Calculations on an Ag-on-Pd substitution (AgPd) in As2Pd2Sr [#139] (x_Ag = 10%) with r2SCAN meta-GGA yield a lattice constant a of 4.392 Å, a lattice constant c of 10.42 Å, a mean distance from the doped site to its 4 nearest neighbours of 2.659 Å and a change in volume per atom of 0.847 %. With rev-vdW-DF2, we obtain for O2PbSn [#129] a lattice constant a of 3.928 Å, a lattice constant c of 10.01 Å, a density of 7.696 g/cm³, a mean distance to the nearest neighbour of 2.279 Å and a mean spacing of the layers of 5.005 Å. With r2SCAN meta-GGA, we obtain for the (100) facet of AsIn5N4 [#44] (3.7 Å thick) an ionization potential of 5.44 eV. With PET-OMat-S (machine-learned potential), we obtain for Hf2NiSi4Ti [#6] a bulk modulus of 113 GPa. With PET-OMat-S (machine-learned potential), we obtain for Li2TaNbO6 [R3] a volume of 10.9 Å³ per atom. With PET-OMAD-S (machine-learned potential), we obtain for Sr substituting for La in La [I4/mmm] (1 in 36) (remark: doubtful: it relaxed to a cell whose proportions differ from the given one's by over 8%) a substitution energy of -0.51 eV. Calculations on SiSn3 [#115] with PET-OMat-S (machine-learned potential) yield a shear modulus (Hill average) of 25.79 GPa, a Young's modulus (Hill average) of 64.03 GPa, an energy of mixing from Si and Sn in the Fd-3m structure of 115.3 meV/atom, a Poisson's ratio (Hill average) of 0.241, a longitudinal speed of sound in a polycrystal of 3.907 km/s and a transverse speed of sound in a polycrystal of 2.282 km/s. Calculations on the (001) facet of iron [#225] (8.5 Å thick) with r2SCAN meta-GGA yield a density of states within about 0.2 eV of the Fermi level of 0.805 states/eV per atom, a spin polarisation near the Fermi level of -65.66 % and a largest spin moment on one atom of 2.976 μB. With DFT (PBEsol), we obtain for the (111) facet of AuCu3-type In3Sc (10.3 Å thick) a surface energy of 0.73 J/m². Calculations on a Cl-on-S substitution (ClS) (site 1 of 2) in 3R-niobium disulfide (x_Cl = 12.5%) with rev-vdW-DF2 yield a density of states within about 0.4 eV of the Fermi level of 0.522 states/eV per atom. With DFT (PBEsol), we obtain for a Te-on-Se substitution (TeSe) in PdSSe [#29] (1 out of 8) a lattice constant a of 5.618 Å, a lattice constant b of 7.596 Å, a lattice constant c of 5.725 Å, a mean distance from the doped site to its 3 nearest neighbours of 2.521 Å and a change in volume per atom of 1.517 %. With DFT (PBE), we obtain for a neutral Sb vacancy (VSb) in Al4Bi2PSb [#156] (32-atom host supercell) a density of states within about 0.4 eV of the Fermi level of 0.240 states/eV per atom. With DFT-LDA, we obtain for an atomically thin sheet of BiSScSeTe a mean distance to the nearest neighbour of 2.714 Å, a height between the outermost atoms of 6.676 Å, a lattice constant a of 3.918 Å, a lattice constant b of 6.917 Å, a mean distance from Bi to its 6 nearest neighbours of 2.898 Å and a mean distance from Sc to its 6 nearest neighbours of 2.730 Å. With DFT (PBE), we obtain for a thin film exposing the (001) face of cobalt (thickness of about 12 Å, with substitution of the outermost Co by Fe) a net magnetic moment of 1.99 μB per atom. Calculations on the (11-20) surface of CdAs2O6 [P-31m] (7.3 Å film) with DFT (PBEsol) yield an ionization potential of 7.68 eV. Calculations on GeSbZr [#129] with WC yield a density of states within about 0.2 eV of the Fermi level of 0.347 states/eV per atom. Calculations on a sheet of TaSeTe [R3m] (4 layers) with PBE+D3(BJ) (remark: doubtful) yield a work function of 5.14 eV. With rSCAN, we obtain for a sheet of MoReS3Se [Pm] (1 layer) (remark: doubtful) a work function of 4.85 eV. Experiment gives the (110) surface of AlSb (F-43m) an ionisation energy of 5.22 eV ((110) face). Calculations on the (110) surface of AlSb [F-43m] (17.6 Å film) with DFT (PBE) yield an ionization potential of 4.81 eV. With PET-OMat-S (machine-learned potential), we obtain for HgN2Sn [#156] a bulk modulus of 98 GPa. With r2SCAN meta-GGA, we obtain for the (100) facet of Si3Sn [#51] (4.0 Å slab, dangling bonds saturated with H) an ionization potential of 5.21 eV. Calculations on the (010) surface of In5GaAs6 [Cm] (19.5 Å film) with DFT (PBE) yield a mean distance to the nearest neighbour of 2.598 Å, a distance between the film's outermost nuclei of 17.97 Å and a shortest distance between two atoms of 2.499 Å. In the lab, bulk Ta2O5 (phase not stated) shows a band gap of 3.9 eV. With DFT (PBEsol), we obtain for the (010) facet of tantalum pentoxide [#59] (6.6 Å thick) a computed band gap of 1.70 eV. Calculations on HfZrSi2O8 [I-4m2] with r2SCAN meta-GGA yield a computed widest gap near the Fermi level of 5.217 eV and a computed gap between filled and empty levels of 5.217 eV. Calculations on the (100) facet of AsCaFe2P [#107] (5.8 Å thick) with DFT-LDA (remark: doubtful: it includes the strain energy of another functional's geometry) yield a surface energy of 2.00 J/m². With PET-OMat-S+D3(BJ) (machine-learned potential), we obtain for a Ga-on-Sn substitution (GaSn) (site 1 of 2) in GeN4SiSn [#6] (1 out of 4) a substitution energy of -0.79 eV. Calculations on a neutral Ge-on-Si antisite defect (GeSi) (site 1 of 2) in CaGe2MgSi2 [#160] (24-atom host supercell) with r2SCAN meta-GGA yield a density of states within about 0.4 eV of the Fermi level of 0.167 states/eV per atom. Calculations on the (010) surface of NaLaNi2O4 [Amm2] (3.6 Å film) with DFT (PBE) yield a surface energy of 0.54 J/m². With r2SCAN meta-GGA, we obtain for Al2GaMg6O12Sc [#6] (remark: doubtful) a hole mass (harmonic mean over directions) of 3.617 m_e. Calculations on As5Ga3In2 [#5] with DFT (PBEsol) yield a lattice constant a of 13.03 Å, a lattice constant b of 5.846 Å, a lattice constant c of 9.217 Å, a density of 5.423 g/cm³, a mean distance to the nearest neighbour of 2.498 Å and a β of the conventional cell of 134.8 °. With PET-OMAD-S (machine-learned potential), we obtain for an In-on-Hg substitution (InHg) (site 1 of 2) in Hg4MgTe5 [#22] (1 out of 12) a substitution energy of -0.30 eV. With DFT (PBE), we obtain for the (100) surface of D022 VPt3 [I4/mmm] (3.8 Å film) a surface energy of 2.31 J/m².